Crystal; Space group; System; Method; Remark; Result; experimental value
Ca4PdN2; Cmcm; -; DFT-LDA; doubtful; "computed widest gap near the Fermi level 0.619 eV; computed gap between filled and empty levels 0.619 eV"; -
monoclinic Pd2InF8; C2/m; -; HSE06 hybrid DFT; -; density of states within about 0.4 eV of the Fermi level 0.114 states/eV per atom; -
tetragonal Ba2HfSe4; I4/mmm; (1 0 0) slab, slab thickness = 7.7 Å; HSE06 hybrid DFT; -; surface energy 0.44 J/m²; -
rhombohedral Si7CGe6; R3; point defect Al_Si (site 3 of 3), substitution level 1/14; DFT-LDA; -; "computed widest gap near the Fermi level 0.376 eV; computed gap between filled and empty levels 0.000 eV"; -
orthorhombic sodium monophosphide; P212121; (0 0 1) slab, slab thickness = 15.1 Å; r2SCAN+rVV10; doubtful: it includes the strain energy of another functional's geometry; surface energy 0.43 J/m²; -
hexagonal Mn3Co; P63/mmc; (0001) slab, slab thickness = 3.9 Å; HSE06 hybrid DFT; -; work function 5.07 eV; -
orthorhombic ordered Cd0.5Zn0.5S; Pmn21; (1 1 0) slab, slab thickness = 10.2 Å; r2SCAN meta-GGA; -; computed band gap 2.25 eV; -
monoclinic Zr2Pt3Se10; C2/m; 2D slab, 2 ML; SG4; -; ionization energy 5.13 eV; -
cubic barium silicide; P4332; -; r2SCAN+D3(BJ); -; formation energy -0.46 eV per atom; BaSi2 (Pnma): formation enthalpy = -0.484 eV/atom (powder, Knudsen effusion vapour pressures)
rhombohedral K2TlAsCl6; R3; neutral point defect Tl_K (site 1 of 2), 30-atom host supercell; DFT (PBEsol); -; "computed widest gap near the Fermi level 1.996 eV; computed gap between filled and empty levels 1.996 eV"; -
rhombohedral Ca3Y3AgS8; R-3m; neutral point defect V_Ca, 30-atom host supercell; MS1; -; "net spin moment of the cell 2 μB; largest spin moment on one atom 0.263 μB"; -
fluorite-type uranium dinitride; -; (1 1 1) slab, slab thickness = 12.1 Å; PET-OMat-S (machine-learned potential); -; surface energy 0.98 J/m²; -
trigonal Ba3FeSb2O6; P-3m1; (10-10) slab, slab thickness = 10.0 Å; HSE06 hybrid DFT; "not the ground state; doubtful: the cells may be in different spin or electronic states, so their differences needn't come from the stated change"; work function 3.12 eV; -
RbNaSe; P4/nmm; (100) surface, 12.0 Å film; HSE06 hybrid DFT; -; electron affinity 1.79 eV; -
Mg2TiGeN4; Pmn21; -; DFT (PBEsol); -; formation energy -1.00 eV per atom; -
hexagonal ordered ScTe0.5Se0.5; P-6m2; (11-20) slab, slab thickness = 9.7 Å; r2SCAN meta-GGA; -; surface energy 0.80 J/m²; -
cubic Fe12CoGe3; Pm-3m; neutral point defect Ge_Fe (site 1 of 3), 32-atom cell, chemical potentials of the pure elements; PET-OMat-S (machine-learned potential); -; formation energy -0.33 eV; -
rhombohedral La8Ge3Se5; R-3m; point defect P_Se (site 1 of 3), substitution level 1/10; DFT-LDA; doubtful: it includes the strain energy of another functional's geometry; substitution energy 1.08 eV; -
orthorhombic ordered Sc0.6Ga0.4N; Immm; -; HISS; -; computed band gap 2.63 eV; -
La4Sc; I4/mmm; (101) surface, 10.7 Å film; DFT (PBEsol); -; work function 2.94 eV; -
triclinic CrCoTe2Br2; P-1; -; HISS; -; computed band gap 0.16 eV; -
cubic ordered V3As0.75P0.25; Fm-3; -; r2SCAN meta-GGA; -; volume 12.8 Å³ per atom; -
monoclinic ordered Cs0.5Rb0.5InO; Cm; (0 1 0) slab, slab thickness = 7.1 Å; HSE06 hybrid DFT; doubtful: the cells may differ in a second way, such as a distortion that only some of them made, so their differences needn't come from the stated change; electron affinity 1.97 eV; -
cubic Ba4SrSn3O12; Im-3m; neutral point defect Sn_i, 40-atom cell, chemical potentials of the pure elements; HSE06 hybrid DFT; doubtful: it includes the strain energy of another functional's geometry; formation energy -5.06 eV; -